Simulation summary

crystal  symmetry  system  method  remark  result  lab value
CsKSe  P4/nmm  -  SCAN  -  formation energy -1.3 eV/atom  -
ordered TlRbTe$_{0.5}$Se$_{0.5}$  C2/c  -  BEEF-vdW  -  theoretical band gap 0.5 eV  -
SbInO$_{3}$  Pnma  +2.4% shear deformation between [010] and [001]  BEEF-vdW  -  theoretical band gap 1.9 eV  -
Ca4Mn3Zn  Pmm2  -  AM05  -  mean atomic volume 25 A^3/atom  -
Ba$_{2}$AgSbO$_{6}$  I4/m  under uniaxial strain of +1.2% in the [001] direction  PBEsol  doubtful  effective mass of electrons 1.87 m₀  -
Ta7Mo  P4/mmm  -1% biaxial strain in the (001) plane  PBEsol  -  mean atomic volume 17 A^3/atom  -
UNi$_{2}$P$_{2}$  I4/mmm  -  PBEsol  doubtful: the average over energy may be far from the value at the Fermi level itself, and can even change the other way  DOS within ~0.2 eV of E$_{F}$ 1.308 states/eV per atom  -
YCr$_{2}$Si$_{2}$  I4/mmm  ε$_{biax}$ = +2% in the (001) plane  r²SCAN  -  DOS within ~0.2 eV of E$_{F}$ 0.426 states/eV per atom; largest atomic spin magnetic moment 2.667 Bohr magnetons  -
In4Ta2O11  P-1  on the lattice of Bi4Ta2O11  M05  -  theoretical smallest direct gap 3.891 eV  -
ordered GaTe$_{0.5}$Se$_{0.5}$  P$\bar{3}$m1  ordering with P$\bar{3}$m1 symmetry, 0% of pairs unlike  evGW@r2SCAN  -  theoretical band gap 1.5 eV  GaTe0.5Se0.5 (alloy, monoclinic, C2/m): band gap = 1.8 eV (nanostructure, photoluminescence)
Na$_{2}$PtC$_{6}$N$_{6}$  P$\bar{3}$1m  -  PBEsol  -  static relative permittivity 4  -
ordered NbMo$_{0.5}$W$_{0.5}$S$_{3}$Se  P1  ε$_{biax}$ = -3% in the (001) plane  r2SCAN+D3(BJ)  doubtful: the cells may differ in a second way, such as a distortion that only some of them made, so their differences needn't come from the stated change  DOS within ~0.4 eV of E$_{F}$ 0.449 states/eV per atom; elastic strain energy 17.51 meV per atom  -
InAl2GaP3As  Pm  -  PBEsol  -  direction-averaged hole mass m$_{h}$ (harmonic mean) 0.287 m₀  -
Ag2InGaO4  P-3m1  -  WC  -  direction-averaged hole mass m$_{h}$ (harmonic mean) 1.277 m₀  -
Y$_{2}$MnCo$_{3}$  R$\bar{3}$m  -  PBEsol  -  DOS within ~0.2 eV of E$_{F}$ 1.006 states/eV per atom; spin polarization near E$_{F}$ -9.19 %; largest atomic spin magnetic moment 2.336 Bohr magnetons; E$_{MAE}$ (easy axis > 0) -0.042 meV per atom; K$_{u}$ -0.452 MJ/m³; μ$_{orb}$ of the most magnetic element 0.003 Bohr magnetons  -
ordered Ga$_{2.5}$Al$_{0.5}$NAs$_{2}$  Cm  under uniaxial strain of +1.5% in the [001] direction  r²SCAN  -  distance from arsenic to the furthest atom in its first coordination sphere 2.556 Å; ⟨ε$_{⊥}$⟩ -0.389 %  -